Computed values

According to r2SCAN, calcium orthostannate (Pbam, no. 55) has a formation energy per atom of -2.73 eV/atom.
At the r2SCAN+rVV10 level, SrPtSn (Pnma) shows a formation energy per atom of -0.94 eV/atom.
At the r2SCAN level, Al2Ca5Si3O14 (P1, no. 1) shows a formation energy per atom of -3.25 eV/atom.
According to r2SCAN, SrBa5O6 (C2/m, no. 12) has a formation energy per atom of -2.78 eV/atom.
According to r2SCAN, Ca3Mg2Ni13 (R-3m) has a formation energy per atom of -0.11 eV/atom.
At the r2SCAN level, Nd2Co3Al9 (Cmcm) shows a formation energy per atom of -0.49 eV/atom.
As measured, AuCu (P4/mmm) has a formation enthalpy of -18 kJ/mol (at 320 K, by liquid tin solution calorimetry). According to r2SCAN, tetra-auricupride (AuCu) has a formation energy per atom of -0.06 eV/atom.
At the r2SCAN level, TiCa2O4 (I4/mmm, no. 139) shows a formation energy per atom of -3.34 eV/atom.